1. scheelite-type BaMoO4 (I41/a): rVV10 E_f -2.76 eV/atom; vs observed: formation enthalpy = -373.8 kcal/mol (298 K)
2. Tl6SeI4 (#128): HSE06 E_f -0.67 eV/atom; vs observed: formation enthalpy = -609.7 kJ/mol (298 K, EMF)
3. Eu2O6S (#15): BLYP E_f -2.33 eV/atom
4. La5Ge3 (P63/mcm): rVV10 E_f -0.67 eV/atom
5. Ru2Si3 (#60): r2SCAN-L E_f -0.50 eV/atom
6. Ag2Mo2O7 (P-1): HSEsol E_f -1.45 eV/atom
7. C15 Rh2Gd: PBEsol E_f -0.71 eV/atom; vs observed: formation enthalpy = -196.2 kJ/mol (powder, direct synthesis calorimetry)
8. PdSc (#221): AM05 E_f -0.87 eV/atom; vs observed: formation enthalpy = -179 kJ/mol
9. α-MgH2: rVV10 E_f -0.27 eV/atom; vs observed: formation enthalpy = -75.3 kJ/mol (298.15 K)
10. Ti2Nd2O7 (#4): r2SCAN+rVV10 E_f -3.66 eV/atom
11. phenakite-type BeLi2F4: PET-MAD (a learned potential that was trained on r2SCAN), at its own relaxed structure and not DFT's E_f -3.35 eV/atom; vs observed: formation enthalpy = -543.4 kcal/mol (298 K)
12. CdSc2S4 (Fd-3m): LAK E_f -1.85 eV/atom
13. Ru3Ba4O10 (#64): B3LYP E_f -2.13 eV/atom
14. ZrTe3O8 (#206): LDA E_f -1.92 eV/atom
15. KSi2P3 (C2/c): SCAN E_f -0.44 eV/atom
16. Sn2ZnSr2OS6 (#113): PBE E_f -1.22 eV/atom
17. CrBr3 (R-3): PBE E_f -0.81 eV/atom; vs observed: formation enthalpy = -432.6 kJ/mol (298.15 K)
18. CuBaSeF (#129): r2SCAN E_f -2.26 eV/atom
19. rhombohedral Sb2Te3 (R-3m): LAK E_f -0.07 eV/atom; vs observed: formation enthalpy = -0.117 eV/atom (rhombohedral, 298 K)
20. zircon-type CrYO4: rVV10 E_f -2.83 eV/atom
21. MnSiO3 clinopyroxene: revPBE+D3 (remark: D3 may have made this false) E_f -2.23 eV/atom; vs observed: MnSiO3 (P-1): formation enthalpy = -301.3 kcal/mol, or -2.613 eV/atom (291 K, crystalline)
22. magnetoplumbite-type Fe12BaO19: LAK E_f -1.95 eV/atom
23. Ti4CdCu3O12 (#204): r2SCAN E_f -2.33 eV/atom
24. HgSO4 (Pmn21): r2SCAN+D3 E_f -1.17 eV/atom; vs observed: formation enthalpy = -704.2 kJ/mol (orthorhombic, 298 K)